Computed values

| compound | symmetry | system | functional | result | observed |
|---|---|---|---|---|---|
| KBe2(BO3)F2 | R32 | - | DFT-HSE06 | calculated lowest direct bandgap 8.40 eV | optical gap 8.43 eV (UV absorption edge) |
| Lu₄Hf₃O₁₂ | R3 | - | DFT-r2SCAN | net magnetization 0.00 μ_B/atom | - |
| WOsIr | Pnma | - | DFT-r2SCAN | average volume per atom 14.6 Å^3/atom | - |
| LaRh₃CuSi | P6̄m2 | - | DFT-r2SCAN | ΔEf -0.72 eV per atom | - |
| TiTe2 | R-3m | - | r²SCAN+rVV10 | average volume per atom 28.3 Å^3/atom | TiTe2 (P-3m1): volume 26.76 Å³/atom (diffraction) |
| NaBaGdWO₆ | F4̄3m | - | DFT-r2SCAN | ΔEf -2.88 eV per atom | - |
| LuSF | P4/nmm | - | r²SCANh | calculated energy band gap 2.40 eV | - |
| ZrRhP | Pnma | - | DFT-r2SCAN | mismatch between the occupied Rh d states and those of Cu 0.74 eV | - |
| V2MnBC2 | Cmcm | no spin | DFT-PBE | compression modulus 301 GPa | - |
| La2GdNi6 | P-3m1 | - | DFT-r2SCAN | maximum magnetic moment on an individual atom 7.09 μ_B; μ_0M_s 0.58 T; Fermi-level spin polarization magnitude 1 %; magnetic energy difference ΔE = E_other − EFM (lowest-energy other order) 0.0 meV per magnetic atom | - |
| Cs₂TlCrCl₆ | Fm3̄m | - | DFT-PBE | density ρ 3.77 g/cc; energy above the convex hull of competing phases 8 meV/atom; atomisation energy per atom 3.15 eV per atom | - |
| CaMn₂Bi₂ | P3̄m1 | - | DFT-r2SCAN | maximum magnetic moment on an individual atom 4.34 μ_B; μ_0M_s 0.00 T; magnetic energy difference ΔE = E_other − EFM (lowest-energy other order) -206 meV per magnetic atom | ordered moment 3.85 μB (trigonal CaAl2Si2-type, for Mn, neutron diffraction) |
| Sr₂Pt₂In | C2/c | element: H | DFT-r2SCAN | avg. E_bind of interstitial H 0.09 eV per atom; volume expansion upon H insertion 18.3 %; moles of H atoms taken up per mole of host formula units 2; energy of the H-filled structure relative to competing phases 117 meV/atom | - |
| KMn₂S₂ | I4/mmm | - | DFT-PBE | average volume per atom 19.9 Å^3/atom | - |
| Na₂GeO₃ | C2/m | - | DFT-r2SCAN | density ρ 4.43 g/cc; energy above the convex hull of competing phases 66 meV/atom; atomisation energy per atom 4.31 eV per atom | Na2GeO3 (monoclinic): density 3.31 g/cm³ |
| MnZn | I4122 | - | DFT-r2SCAN | average volume per atom 14.1 Å^3/atom | MnZn (Pm-3m): volume 14.47 Å³/atom (diffraction) |
| LiZnN | I-4 | - | DFT-HSE06 | calculated energy band gap 1.82 eV | LiZnN (F-43m): band gap 1.98 eV (photoacoustic spectroscopy) |
| Rh₃CdPbS₂ | R3̄m | - | DFT-r2SCAN | average volume per atom 18.4 Å^3/atom | - |
| Fe₃CrO₆ | P1 | - | r²SCAN+U | ΔEf -1.82 eV per atom | - |
| cubic CoZrF₆ | Fm3̄m | - | DFT-PBE | net magnetization 0.00 μ_B/atom | - |
| Ba₃Ca₃GaBi₂F | Amm2 | - | r²SCAN+rVV10 | average volume per atom 34.0 Å^3/atom | - |
| Gd₆OsBi₂ | P6̄2m | - | r²SCAN+rVV10 | avg. E_bind of interstitial F 5.12 eV per atom; volume expansion upon F insertion 3.1 %; energy of the F-filled structure relative to competing phases 76 meV/atom; average binding energy of inserted F 5.12 eV; magnitude of the volume change per added F atom 7.8 Å^3; moles of F atoms taken up per mole of host formula units 1 | - |
| Be3BrF5 | C2 | - | DFT-r2SCAN | net magnetization 0.00 μ_B/atom | - |
| Na3CuF5 | C2/c | - | DFT-r2SCAN | average volume per atom 12.6 Å^3/atom | - |